Simulation summary

| Compound | Space group | System | Theory | Result | observed |
|---|---|---|---|---|---|
| CaNaP | F-43m | temperature: 300 | Boltzmann equation in PET-OMAD (on a structure that the potential relaxed and DFT didn't) | isotropic average of the lattice thermal conductivity κl at 300 K from MLP-based BTE calculations 7.00 W m-1 K-1; κph at 300 K along the most thermally conductive direction, from the BTE using a machine learning potential (MLP) 7.00 W m-1 K-1; MLIP-BTE phonon thermal conductivity at 300 K, minimised over all directions 7.00 W m-1 K-1; max/min LTC anisotropy at 300 K (MLIP-BTE) 1.00; MLIP-BTE average κ_lat at 300 K with no isotope scattering 7.10 W m-1 K-1; mean relative phonon linewidth at 300 K (BTE, machine-learning potential) 2.7 % | - |
| OsSb2 | Pnnm | temperature: 300 | Boltzmann equation in PET-MAD, on a structure that the potential relaxed and DFT didn't | isotropic average of the lattice thermal conductivity κl at 300 K from MLP-based BTE calculations 20.61 W m-1 K-1; κph at 300 K along the most thermally conductive direction, from the BTE using a machine learning potential (MLP) 23.19 W m-1 K-1; MLIP-BTE phonon thermal conductivity at 300 K, minimised over all directions 18.25 W m-1 K-1; max/min LTC anisotropy at 300 K (MLIP-BTE) 1.27; MLIP-BTE average κ_lat at 300 K with no isotope scattering 21.14 W m-1 K-1; mean relative phonon linewidth at 300 K (BTE, machine-learning potential) 0.3 % | - |
| O8S3TeY8 | P-3m1 | temperature: 300 | Boltzmann equation in PET-MAD, on a structure that the potential relaxed and DFT didn't | isotropic average of the lattice thermal conductivity κl at 300 K from MLP-based BTE calculations 9.76 W m-1 K-1; κph at 300 K along the most thermally conductive direction, from the BTE using a machine learning potential (MLP) 11.79 W m-1 K-1; MLIP-BTE phonon thermal conductivity at 300 K, minimised over all directions 5.69 W m-1 K-1; max/min LTC anisotropy at 300 K (MLIP-BTE) 2.07; MLIP-BTE average κ_lat at 300 K with no isotope scattering 9.90 W m-1 K-1; mean relative phonon linewidth at 300 K (BTE, machine-learning potential) 1.2 % | - |
| baddeleyite-type NbON | P21/c | temperature: 300, grain: 20 | Boltzmann equation in PET-MAD, on a structure that the potential relaxed and DFT didn't | isotropic average of the lattice thermal conductivity κl at 300 K from MLP-based BTE calculations 19.20 W m-1 K-1; κph at 300 K along the most thermally conductive direction, from the BTE using a machine learning potential (MLP) 20.72 W m-1 K-1; MLIP-BTE phonon thermal conductivity at 300 K, minimised over all directions 17.48 W m-1 K-1; max/min LTC anisotropy at 300 K (MLIP-BTE) 1.19; MLIP-BTE average κ_lat at 300 K with no isotope scattering 19.21 W m-1 K-1; mean relative phonon linewidth at 300 K (BTE, machine-learning potential) 1.0 % | - |
| Cu2LiS4V | P-42m | temperature: 300 | Boltzmann equation in PET-MAD, on a structure that the potential relaxed and DFT didn't | isotropic average of the lattice thermal conductivity κl at 300 K from MLP-based BTE calculations 8.14 W m-1 K-1; κph at 300 K along the most thermally conductive direction, from the BTE using a machine learning potential (MLP) 10.27 W m-1 K-1; MLIP-BTE phonon thermal conductivity at 300 K, minimised over all directions 3.89 W m-1 K-1; max/min LTC anisotropy at 300 K (MLIP-BTE) 2.64; MLIP-BTE average κ_lat at 300 K with no isotope scattering 8.21 W m-1 K-1; mean relative phonon linewidth at 300 K (BTE, machine-learning potential) 2.0 % | - |
| Cu2AuVS4 | P-42m | temperature: 300 | Boltzmann equation in PET-OMat, on a structure that the potential relaxed and DFT didn't | isotropic average of the lattice thermal conductivity κl at 300 K from MLP-based BTE calculations 1.94 W m-1 K-1; κph at 300 K along the most thermally conductive direction, from the BTE using a machine learning potential (MLP) 2.11 W m-1 K-1; MLIP-BTE phonon thermal conductivity at 300 K, minimised over all directions 1.60 W m-1 K-1; max/min LTC anisotropy at 300 K (MLIP-BTE) 1.32; MLIP-BTE average κ_lat at 300 K with no isotope scattering 1.95 W m-1 K-1; mean relative phonon linewidth at 300 K (BTE, machine-learning potential) 4.6 % | - |
| Ba2Br4Cl2Sr | Pm | temperature: 300 | Boltzmann equation in PET-MAD, on a structure that the potential relaxed and DFT didn't | isotropic average of the lattice thermal conductivity κl at 300 K from MLP-based BTE calculations 0.49 W m-1 K-1; κph at 300 K along the most thermally conductive direction, from the BTE using a machine learning potential (MLP) 0.51 W m-1 K-1; MLIP-BTE phonon thermal conductivity at 300 K, minimised over all directions 0.46 W m-1 K-1; max/min LTC anisotropy at 300 K (MLIP-BTE) 1.11; MLIP-BTE average κ_lat at 300 K with no isotope scattering 0.49 W m-1 K-1; mean relative phonon linewidth at 300 K (BTE, machine-learning potential) 6.9 % | - |
| CuLi3N2Sr | Imma | temperature: 300 | Boltzmann equation in PET-MAD, on a structure that the potential relaxed and DFT didn't | isotropic average of the lattice thermal conductivity κl at 300 K from MLP-based BTE calculations 8.73 W m-1 K-1; κph at 300 K along the most thermally conductive direction, from the BTE using a machine learning potential (MLP) 16.46 W m-1 K-1; MLIP-BTE phonon thermal conductivity at 300 K, minimised over all directions 2.71 W m-1 K-1; max/min LTC anisotropy at 300 K (MLIP-BTE) 6.09; MLIP-BTE average κ_lat at 300 K with no isotope scattering 9.21 W m-1 K-1; mean relative phonon linewidth at 300 K (BTE, machine-learning potential) 2.0 % | - |
| AgMgNaTe2 | P3m1 | temperature: 300 | Boltzmann equation in PET-MAD, on a structure that the potential relaxed and DFT didn't | isotropic average of the lattice thermal conductivity κl at 300 K from MLP-based BTE calculations 1.11 W m-1 K-1; κph at 300 K along the most thermally conductive direction, from the BTE using a machine learning potential (MLP) 1.39 W m-1 K-1; MLIP-BTE phonon thermal conductivity at 300 K, minimised over all directions 0.57 W m-1 K-1; max/min LTC anisotropy at 300 K (MLIP-BTE) 2.42; MLIP-BTE average κ_lat at 300 K with no isotope scattering 1.13 W m-1 K-1; mean relative phonon linewidth at 300 K (BTE, machine-learning potential) 5.5 % | - |
| Ba2MgO6U | Fm-3m | temperature: 300 | Boltzmann equation in PET-OMat, on a structure that the potential relaxed and DFT didn't | isotropic average of the lattice thermal conductivity κl at 300 K from MLP-based BTE calculations 3.39 W m-1 K-1; κph at 300 K along the most thermally conductive direction, from the BTE using a machine learning potential (MLP) 3.39 W m-1 K-1; MLIP-BTE phonon thermal conductivity at 300 K, minimised over all directions 3.39 W m-1 K-1; max/min LTC anisotropy at 300 K (MLIP-BTE) 1.00; MLIP-BTE average κ_lat at 300 K with no isotope scattering 3.41 W m-1 K-1; mean relative phonon linewidth at 300 K (BTE, machine-learning potential) 3.4 % | - |
| P2Si3 | C2/m | temperature: 300 | Boltzmann equation in PET-MAD, on a structure that the potential relaxed and DFT didn't | isotropic average of the lattice thermal conductivity κl at 300 K from MLP-based BTE calculations 42.52 W m-1 K-1; MLIP-BTE average κ_lat at 300 K with no isotope scattering 43.25 W m-1 K-1; mean relative phonon linewidth at 300 K (BTE, machine-learning potential) 0.4 %; ratio of coherences' conductivity κC to total lattice thermal conductivity at 300 K (Boltzmann equation, machine-learned force field) 0.0 %; four-phonon scattering rate normalized to the total rate for heat-carrying phonons at 300 K (BTE with MLP force constants) 7 %; cutoff MFP giving half of the total lattice thermal conductivity at 300 K by the BTE with a machine-learned force field 256.9 nm | - |
| HfN2SeZr | P-3m1 | temperature: 300 | Boltzmann equation in PET-MAD, on a structure that the potential relaxed and DFT didn't | isotropic average of the lattice thermal conductivity κl at 300 K from MLP-based BTE calculations 8.31 W m-1 K-1; κph at 300 K along the most thermally conductive direction, from the BTE using a machine learning potential (MLP) 10.77 W m-1 K-1; MLIP-BTE phonon thermal conductivity at 300 K, minimised over all directions 3.39 W m-1 K-1; max/min LTC anisotropy at 300 K (MLIP-BTE) 3.18; MLIP-BTE average κ_lat at 300 K with no isotope scattering 8.81 W m-1 K-1; mean relative phonon linewidth at 300 K (BTE, machine-learning potential) 1.0 % | - |
| Hf2N2PtSe2 | C2/m | temperature: 300 | Boltzmann equation in PET-MAD, on a structure that the potential relaxed and DFT didn't | isotropic average of the lattice thermal conductivity κl at 300 K from MLP-based BTE calculations 10.08 W m-1 K-1; κph at 300 K along the most thermally conductive direction, from the BTE using a machine learning potential (MLP) 13.39 W m-1 K-1; MLIP-BTE phonon thermal conductivity at 300 K, minimised over all directions 6.33 W m-1 K-1; max/min LTC anisotropy at 300 K (MLIP-BTE) 2.11; MLIP-BTE average κ_lat at 300 K with no isotope scattering 10.22 W m-1 K-1; mean relative phonon linewidth at 300 K (BTE, machine-learning potential) 0.9 % | - |
| Bi2Br2Se3Si2 | P-3m1 | temperature: 300 | Boltzmann equation in PET-MAD (on a structure that the potential relaxed and DFT didn't) | isotropic average of the lattice thermal conductivity κl at 300 K from MLP-based BTE calculations 3.40 W m-1 K-1; κph at 300 K along the most thermally conductive direction, from the BTE using a machine learning potential (MLP) 5.00 W m-1 K-1; MLIP-BTE average κ_lat at 300 K with no isotope scattering 3.50 W m-1 K-1; mean relative phonon linewidth at 300 K (BTE, machine-learning potential) 3.7 %; cutoff MFP giving half of the total lattice thermal conductivity at 300 K by the BTE with a machine-learned force field 17.1 nm | - |
| ZrNI | R-3m | temperature: 300 | Boltzmann equation in PET-MAD, on a structure that the potential relaxed and DFT didn't | isotropic average of the lattice thermal conductivity κl at 300 K from MLP-based BTE calculations 12.32 W m-1 K-1; MLIP-BTE average κ_lat at 300 K with no isotope scattering 12.40 W m-1 K-1; mean relative phonon linewidth at 300 K (BTE, machine-learning potential) 1.4 %; ratio of coherences' conductivity κC to total lattice thermal conductivity at 300 K (Boltzmann equation, machine-learned force field) 1 %; four-phonon scattering rate normalized to the total rate for heat-carrying phonons at 300 K (BTE with MLP force constants) 6 %; cutoff MFP giving half of the total lattice thermal conductivity at 300 K by the BTE with a machine-learned force field 88.5 nm | - |
| PtHf2Se4S2 | P3m1 | temperature: 300 | Boltzmann equation in PET-MAD, on a structure that the potential relaxed and DFT didn't | isotropic average of the lattice thermal conductivity κl at 300 K from MLP-based BTE calculations 11.07 W m-1 K-1; MLIP-BTE average κ_lat at 300 K with no isotope scattering 11.34 W m-1 K-1; mean relative phonon linewidth at 300 K (BTE, machine-learning potential) 1.9 %; cutoff MFP giving half of the total lattice thermal conductivity at 300 K by the BTE with a machine-learned force field 64.5 nm | - |
| Ca3In2P4 | Pnnm | temperature: 300 | Boltzmann equation in PET-MAD, on a structure that the potential relaxed and DFT didn't | isotropic average of the lattice thermal conductivity κl at 300 K from MLP-based BTE calculations 1.79 W m-1 K-1; κph at 300 K along the most thermally conductive direction, from the BTE using a machine learning potential (MLP) 2.44 W m-1 K-1; MLIP-BTE phonon thermal conductivity at 300 K, minimised over all directions 1.40 W m-1 K-1; max/min LTC anisotropy at 300 K (MLIP-BTE) 1.74; MLIP-BTE average κ_lat at 300 K with no isotope scattering 1.80 W m-1 K-1; mean relative phonon linewidth at 300 K (BTE, machine-learning potential) 2.8 % | - |
| BaS4Sc2 | Pmma | temperature: 300 | Boltzmann equation in PET-MAD, on a structure that the potential relaxed and DFT didn't | isotropic average of the lattice thermal conductivity κl at 300 K from MLP-based BTE calculations 4.17 W m-1 K-1; κph at 300 K along the most thermally conductive direction, from the BTE using a machine learning potential (MLP) 5.77 W m-1 K-1; MLIP-BTE phonon thermal conductivity at 300 K, minimised over all directions 2.81 W m-1 K-1; max/min LTC anisotropy at 300 K (MLIP-BTE) 2.05; MLIP-BTE average κ_lat at 300 K with no isotope scattering 4.19 W m-1 K-1; mean relative phonon linewidth at 300 K (BTE, machine-learning potential) 1.6 % | - |
| huntite C4CaMg3O12 | - | temperature: 300 | Boltzmann equation in PET-MAD, on a structure that the potential relaxed and DFT didn't | isotropic average of the lattice thermal conductivity κl at 300 K from MLP-based BTE calculations 4.05 W m-1 K-1; κph at 300 K along the most thermally conductive direction, from the BTE using a machine learning potential (MLP) 5.26 W m-1 K-1; MLIP-BTE phonon thermal conductivity at 300 K, minimised over all directions 3.45 W m-1 K-1; max/min LTC anisotropy at 300 K (MLIP-BTE) 1.53; MLIP-BTE average κ_lat at 300 K with no isotope scattering 4.08 W m-1 K-1; mean relative phonon linewidth at 300 K (BTE, machine-learning potential) 2.0 % | - |
| magnesium scandium selenide spinel | - | temperature: 300, grain: 50 | Boltzmann equation in PET-MAD, on a structure that the potential relaxed and DFT didn't | isotropic average of the lattice thermal conductivity κl at 300 K from MLP-based BTE calculations 7.34 W m-1 K-1; κph at 300 K along the most thermally conductive direction, from the BTE using a machine learning potential (MLP) 7.34 W m-1 K-1; MLIP-BTE phonon thermal conductivity at 300 K, minimised over all directions 7.34 W m-1 K-1; max/min LTC anisotropy at 300 K (MLIP-BTE) 1.00; MLIP-BTE average κ_lat at 300 K with no isotope scattering 7.55 W m-1 K-1; mean relative phonon linewidth at 300 K (BTE, machine-learning potential) 1.0 % | - |
| half-Heusler titanium cobalt antimonide | - | temperature: 300 | Boltzmann equation in PET-MAD (on a structure that the potential relaxed and DFT didn't) | isotropic average of the lattice thermal conductivity κl at 300 K from MLP-based BTE calculations 25.40 W m-1 K-1; κph at 300 K along the most thermally conductive direction, from the BTE using a machine learning potential (MLP) 25.40 W m-1 K-1; MLIP-BTE phonon thermal conductivity at 300 K, minimised over all directions 25.4 W m-1 K-1; max/min LTC anisotropy at 300 K (MLIP-BTE) 1.00; MLIP-BTE average κ_lat at 300 K with no isotope scattering 26.00 W m-1 K-1; mean relative phonon linewidth at 300 K (BTE, machine-learning potential) 0.4 % | thermal conductivity = 25 W/(m K) (half-Heusler, 323 K, undoped) |
| LiN2Tc | P6_3/mmc | temperature: 300 | Boltzmann equation in PET-MAD, on a structure that the potential relaxed and DFT didn't | isotropic average of the lattice thermal conductivity κl at 300 K from MLP-based BTE calculations 21.85 W m-1 K-1; κph at 300 K along the most thermally conductive direction, from the BTE using a machine learning potential (MLP) 28.75 W m-1 K-1; MLIP-BTE phonon thermal conductivity at 300 K, minimised over all directions 8.05 W m-1 K-1; max/min LTC anisotropy at 300 K (MLIP-BTE) 3.57; MLIP-BTE average κ_lat at 300 K with no isotope scattering 21.99 W m-1 K-1; mean relative phonon linewidth at 300 K (BTE, machine-learning potential) 1.7 % | - |
| PbRa3Se | Pnma | temperature: 300 | Boltzmann equation in PET-MAD, on a structure that the potential relaxed and DFT didn't | isotropic average of the lattice thermal conductivity κl at 300 K from MLP-based BTE calculations 0.41 W m-1 K-1; κph at 300 K along the most thermally conductive direction, from the BTE using a machine learning potential (MLP) 0.53 W m-1 K-1; MLIP-BTE phonon thermal conductivity at 300 K, minimised over all directions 0.30 W m-1 K-1; max/min LTC anisotropy at 300 K (MLIP-BTE) 1.75; MLIP-BTE average κ_lat at 300 K with no isotope scattering 0.41 W m-1 K-1; mean relative phonon linewidth at 300 K (BTE, machine-learning potential) 3.8 % | - |
| K2Pd3Te4 | Fddd | temperature: 300 | Boltzmann equation in PET-OMAD, on a structure that the potential relaxed and DFT didn't | isotropic average of the lattice thermal conductivity κl at 300 K from MLP-based BTE calculations 0.29 W m-1 K-1; κph at 300 K along the most thermally conductive direction, from the BTE using a machine learning potential (MLP) 0.35 W m-1 K-1; MLIP-BTE phonon thermal conductivity at 300 K, minimised over all directions 0.22 W m-1 K-1; max/min LTC anisotropy at 300 K (MLIP-BTE) 1.56; MLIP-BTE average κ_lat at 300 K with no isotope scattering 0.30 W m-1 K-1; mean relative phonon linewidth at 300 K (BTE, machine-learning potential) 7.5 % | - |
| CsGaS2-mC16 | - | temperature: 300 | Boltzmann equation in PET-MAD, on a structure that the potential relaxed and DFT didn't | isotropic average of the lattice thermal conductivity κl at 300 K from MLP-based BTE calculations 1.40 W m-1 K-1; κph at 300 K along the most thermally conductive direction, from the BTE using a machine learning potential (MLP) 3.16 W m-1 K-1; MLIP-BTE phonon thermal conductivity at 300 K, minimised over all directions 0.50 W m-1 K-1; max/min LTC anisotropy at 300 K (MLIP-BTE) 6.25; MLIP-BTE average κ_lat at 300 K with no isotope scattering 1.44 W m-1 K-1; mean relative phonon linewidth at 300 K (BTE, machine-learning potential) 4.9 % | - |
| NaO2Rh | R-3m | temperature: 300, grain: 20 | Boltzmann equation in PET-MAD, on a structure that the potential relaxed and DFT didn't | isotropic average of the lattice thermal conductivity κl at 300 K from MLP-based BTE calculations 37.48 W m-1 K-1; κph at 300 K along the most thermally conductive direction, from the BTE using a machine learning potential (MLP) 51.05 W m-1 K-1; MLIP-BTE phonon thermal conductivity at 300 K, minimised over all directions 10.33 W m-1 K-1; max/min LTC anisotropy at 300 K (MLIP-BTE) 4.94; MLIP-BTE average κ_lat at 300 K with no isotope scattering 37.50 W m-1 K-1; mean relative phonon linewidth at 300 K (BTE, machine-learning potential) 1.2 % | - |
| ThNF | F-43m | temperature: 300 | Boltzmann equation in PET-MAD, on a structure that the potential relaxed and DFT didn't | isotropic average of the lattice thermal conductivity κl at 300 K from MLP-based BTE calculations 8.06 W m-1 K-1; κph at 300 K along the most thermally conductive direction, from the BTE using a machine learning potential (MLP) 8.06 W m-1 K-1; MLIP-BTE phonon thermal conductivity at 300 K, minimised over all directions 8.06 W m-1 K-1; max/min LTC anisotropy at 300 K (MLIP-BTE) 1.00; MLIP-BTE average κ_lat at 300 K with no isotope scattering 8.06 W m-1 K-1; mean relative phonon linewidth at 300 K (BTE, machine-learning potential) 3.6 % | - |
| lanthanum oxychloride | P4/nmm | temperature: 300 | Boltzmann equation in PET-MAD, on a structure that the potential relaxed and DFT didn't | isotropic average of the lattice thermal conductivity κl at 300 K from MLP-based BTE calculations 5.99 W m-1 K-1; κph at 300 K along the most thermally conductive direction, from the BTE using a machine learning potential (MLP) 8.04 W m-1 K-1; MLIP-BTE phonon thermal conductivity at 300 K, minimised over all directions 1.90 W m-1 K-1; max/min LTC anisotropy at 300 K (MLIP-BTE) 4.22; MLIP-BTE average κ_lat at 300 K with no isotope scattering 6.05 W m-1 K-1; mean relative phonon linewidth at 300 K (BTE, machine-learning potential) 1.7 % | - |
| CsGaS3 | P2_1/c | temperature: 300 | Boltzmann equation in PET-MAD, on a structure that the potential relaxed and DFT didn't | isotropic average of the lattice thermal conductivity κl at 300 K from MLP-based BTE calculations 0.42 W m-1 K-1; κph at 300 K along the most thermally conductive direction, from the BTE using a machine learning potential (MLP) 0.69 W m-1 K-1; MLIP-BTE phonon thermal conductivity at 300 K, minimised over all directions 0.27 W m-1 K-1; max/min LTC anisotropy at 300 K (MLIP-BTE) 2.53; MLIP-BTE average κ_lat at 300 K with no isotope scattering 0.43 W m-1 K-1; mean relative phonon linewidth at 300 K (BTE, machine-learning potential) 5.0 % | - |
| perovskite BaZrS3 | Pnma | temperature: 300 | Boltzmann equation in PET-MAD, on a structure that the potential relaxed and DFT didn't | isotropic average of the lattice thermal conductivity κl at 300 K from MLP-based BTE calculations 2.03 W m-1 K-1; κph at 300 K along the most thermally conductive direction, from the BTE using a machine learning potential (MLP) 2.26 W m-1 K-1; MLIP-BTE phonon thermal conductivity at 300 K, minimised over all directions 1.91 W m-1 K-1; max/min LTC anisotropy at 300 K (MLIP-BTE) 1.18; MLIP-BTE average κ_lat at 300 K with no isotope scattering 2.04 W m-1 K-1; mean relative phonon linewidth at 300 K (BTE, machine-learning potential) 4.0 % | thermal conductivity = 1.55 W/(m K) (295 K, time-domain thermoreflectance) |
| barium hexafluoropalladate | R-3 | temperature: 300 | Boltzmann equation in PET-MAD, on a structure that the potential relaxed and DFT didn't | isotropic average of the lattice thermal conductivity κl at 300 K from MLP-based BTE calculations 2.74 W m-1 K-1; κph at 300 K along the most thermally conductive direction, from the BTE using a machine learning potential (MLP) 3.85 W m-1 K-1; MLIP-BTE phonon thermal conductivity at 300 K, minimised over all directions 2.19 W m-1 K-1; max/min LTC anisotropy at 300 K (MLIP-BTE) 1.76; MLIP-BTE average κ_lat at 300 K with no isotope scattering 2.77 W m-1 K-1; mean relative phonon linewidth at 300 K (BTE, machine-learning potential) 2.7 % | - |
| Cs2SrHgSb2 | Pmc21 | temperature: 300 | Boltzmann equation in PET-OMAD, on a structure that the potential relaxed and DFT didn't | isotropic average of the lattice thermal conductivity κl at 300 K from MLP-based BTE calculations 0.37 W m-1 K-1; κph at 300 K along the most thermally conductive direction, from the BTE using a machine learning potential (MLP) 0.52 W m-1 K-1; MLIP-BTE phonon thermal conductivity at 300 K, minimised over all directions 0.21 W m-1 K-1; max/min LTC anisotropy at 300 K (MLIP-BTE) 2.50; MLIP-BTE average κ_lat at 300 K with no isotope scattering 0.37 W m-1 K-1; mean relative phonon linewidth at 300 K (BTE, machine-learning potential) 5.7 % | - |